DFT results

| crystal | symmetry | case | expt. | theory | remark | result |
|---|---|---|---|---|---|---|
| Cd$_{2}$SnO$_{4}$ | Pbam, orthorhombic | - | a = 5.546, b = 9.888, c = 3.193 Å (diffraction, on the paper's own axes) | HSE06 hybrid DFT | - | lattice constant a 5.568 Å; lattice constant b 9.969 Å; lattice constant c 3.194 Å |
| Sc3Ru3BP2 | P-62m | (10-10) surface, 16.9 Å film | - | HSE12s | doubtful: it includes the strain energy of another functional's geometry | surface energy 2.34 J/m² |
| Ge$_{10}$SiC | Cm, monoclinic | neutral germanium vacancy defect (Vac$_\text{Ge}$) (site 4 of 10), 36 atoms per supercell, pure elements as reference | - | PET-MAD-S 1.6 (machine-learned potential) | - | defect formation energy 2.32 eV |
| SrMg$_{2}$P$_{2}$O$_{8}$ (10-11) | P-3, trigonal | 11.8 Å thick film | - | r2SCAN meta-GGA | - | electron affinity 1.73 eV |
| ZrCuSiAs-type LaZnAsO | - | mercury atom occupying a zinc lattice site (Hg$_\text{Zn}$), on 1 of 8 sublattice sites | - | HSE06 hybrid DFT | doubtful: it includes the strain energy of another functional's geometry | substitution energy 1.08 eV |
| TaNbN | P2$_{1}$/m, monoclinic | - | - | PET-OMAD-S (machine-learned potential) | without LO-TO splitting | top optical phonon 575 cm⁻¹ |
| Ir2HgO6 | P-31m | neutral O vacancy, 27-atom cell, from the pure elements | - | DFT (PBEsol) | doubtful | defect formation energy 2.17 eV |
| Cs$_{2}$AcYS$_{4}$ | P2/m, monoclinic | bromine atom occupying a sulfur lattice site (Br$_\text{S}$) (next to 2 Ac and 1 Y), on 1 of 16 sublattice sites | - | HSE06 hybrid DFT | doubtful | net spin moment of the cell 0.000 μB; largest spin moment on one atom 0.000 μB |
| Ti2Te5Se | Pm | - | - | SevenNet-l3i5 (machine-learned potential) | doubtful: it includes the strain energy of another functional's geometry | energy of mixing from TiSe3 and TiTe3 in the P21/m structure 3.611 meV/atom |
| ordered Sn$_{0.5}$Si$_{0.5}$O$_{2}$ | Cc, monoclinic | - | - | rigid-ion Morse (force field) | doubtful: it relaxed to a cell whose proportions differ from the given one's by over 8% | highest zone-centre vibration of the computed cell 996.9 cm⁻¹ |
| ordered Zn$_{0.5}$Cd$_{0.5}$N$_{6}$ | P1, triclinic | - | - | r2SCAN meta-GGA | - | volume 14.9 Å³ per atom |
| InGaSeTe | P6$_{3}$mc, hexagonal | 2D sheet, 3-layer | - | PET-MAD-S 1.6+D3(BJ) (machine-learned potential) | - | cleavage energy 0.30 J/m² |
| Ag$_{3}$Sn (100) | Imm2, orthorhombic | 9.4 Å thick film | - | HISS | - | work function 4.30 eV |
| Ti$_{2}$RuSi$_{2}$ | - | (100) slab, thickness ≈ 9 Å, indices referred to the ordered cell, Ta substituted for the outermost Ti | - | DFT (PBEsol) | - | density of states within about 0.2 eV of the Fermi level 0.510 states/eV per atom |
| Tl$_{4}$ZrTe$_{4}$ (110) | C2/m, monoclinic | 8.1 Å thick film | - | r2SCAN+rVV10 | - | electron affinity 3.53 eV |
| RuPtNi$_{2}$ (100) | I-4m2, tetragonal | 7.3 Å thick film | - | MVS | - | density of states within about 0.2 eV of the Fermi level 1.707 states/eV per atom |